DFT results

SnPtSSe$_3$ [Pm, No. 6] | r²SCAN (remark: doubtful: it includes the strain energy of another functional's geometry) | energy of formation -0.45 eV/atom
SrNi2Ge2 [I4/mmm] | GGA-PBEsol | volume 17.3 Å³/atom
Mn$_3$FeZn$_{12}$ [Im$\bar{3}$m, No. 229] | N12 | computed band gap 0.00 eV
TiNi$_2$Pt [P4/mmm, No. 123], +3% biaxial strain parallel to (001) | rSCAN (remark: doubtful: the average over energy may be far from the value at the Fermi level itself, and can even change the other way) | density of states within about 0.2 eV of the Fermi level 0.562 states/eV per atom
CePtSi [P6$_3$/mmc, No. 194] | GGA-PBEsol | bulk modulus 125 GPa
Ca$_2$MgAg$_4$In$_3$ [P$\bar{4}$m2, No. 115] | r²SCAN | density 6.178 g/cm³ | mean distance to the nearest neighbour 2.878 Å | lattice constant a 4.340 Å | lattice constant c 12.56 Å | mean distance from the In site to its first shell of neighbours 2.792 Å
cinnabar mercury telluride | r2SCAN+D3(BJ) | volume 31.2 Å³/atom; vs measured: HgTe (F-43m): volume 33.70 Å³/atom (diffraction)
In$_3$AlAs$_2$Sb$_2$ [P$\bar{4}$m2, No. 115] | BEEF-vdW | computed band gap 0.00 eV
Li$_4$IrO$_4$ [I4/m, No. 87] | SevenNet-l3i5 (machine-learned potential) (remark: not the ground state) | energy of formation -1.51 eV/atom
W$_2$Mn$_3$Au [P6$_3$/mmc, No. 194] | MACE-MPA-0 (machine-learned potential) (remark: without LO-TO splitting) | top optical phonon 315 cm-1
CaAu2GeS2Se2 [C2], +1.2% biaxial strain in the (100) plane | MACE-MPA-0+D3(BJ) (machine-learned potential) | volume 24.5 Å³/atom
Sc$_{10}$MnRu [P$\bar{1}$, No. 2] | GGA-PBEsol | volume 21.1 Å³/atom
CsTl$_2$TaSe$_4$ [I$\bar{4}$2m, No. 121] | GGA-PBEsol | bulk modulus 19 GPa
Ba$_3$PtO$_4$ [R$\bar{3}$c, No. 167] | PET-OMat-S (machine-learned potential) | volume 20.1 Å³/atom
Cs$_2$Sr$_2$STe$_2$ [C2/m, No. 12] | AK13 | mean electron mass 2.19 m_e
CsMnFeO$_6$ [P$\bar{3}$1m, No. 162] | PET-OMat-S (machine-learned potential) (remark: not the ground state; without LO-TO splitting) | top optical phonon 576 cm-1
tin dioxide [P2$_1$/c, No. 14] | GGA-PBEsol | lowest optical phonon at the zone centre (negative if imaginary) -144.1 cm⁻¹
Y$_3$TaS$_7$ [Cmcm, No. 63] | r²SCAN | volume 23.2 Å³/atom
thiourea [P2$_1$/c, No. 14], P = 4 GPa | r2SCAN+D3(BJ) (remark: doubtful) | hole mass (harmonic mean over directions) 1.915 m_e
RbGaAsH [P6$_3$mc, No. 186] | MACE-MPA-0+D3(BJ) (machine-learned potential) | volume 22.8 Å³/atom
C12H12N2S2 [P-1], at 3 GPa | HISS+SOC | computed band gap 3.52 eV
3C-aluminum nitride, shear strain of +3% between the [110] and [001] directions | MGGAC (remark: doubtful) | hole mass (harmonic mean over directions) 0.745 m_e
calcium orthostannate [I4/mmm, No. 139], P = 16 GPa | DD-RSH-CAM | computed smallest direct gap 7.358 eV; vs measured: Ca2SnO4 (Pbam) at ambient pressure: band gap 5.05 eV
SbGaSe$_2$Te [Cm, No. 8] | r2SCAN+D3(BJ) | volume 28.2 Å³/atom
BaTiS4 [C2/c], +2% biaxial strain in the (100) plane | GGA-PBEsol (remark: doubtful) | hole mass (harmonic mean over directions) 0.989 m_e
Pb$_3$GeS$_3$Se [R3m, No. 160], lattice fixed to that of Pb$_3$SnS$_3$Se | GGA-PBEsol | hole mass (harmonic mean over directions) 0.139 m_e
Cd$_2$AlIn$_3$Se$_8$ [R$\bar{3}$m, No. 166] | GGA-PBEsol | hole mass (harmonic mean over directions) 0.878 m_e | shear modulus (Hill average) 19.53 GPa | Young's modulus (Hill average) 52.99 GPa | elastic constant C11 97.90 GPa | elastic constant C12 48.43 GPa
KNaCu$_2$S$_2$ [Cm, No. 8], ordering with Cm symmetry, 64% of pairs unlike | r²SCAN | volume 19.8 Å³/atom
Ba$_6$MgCu [I4/mmm, No. 139] | PET-OMat-S (machine-learned potential) | lowest optical phonon at the zone centre (negative if imaginary) 33.28 cm⁻¹
carbon dioxide [Pbcn, No. 60] | GW (G0W0 from HSE06) | computed band gap 11.01 eV
strontium zirconium selenide [Pnma, No. 62], -1% strain applied along the [001] axis | r²SCAN | longest distance from Sr to its first shell of neighbours 3.416 Å | mean transverse strain 0.349 %
monoclinic Cu₂ZnGeS₃Te [#8], P1 order with 50% unlike pairs | GGA-PBEsol | energy relative to the Cm order -0.007 meV/atom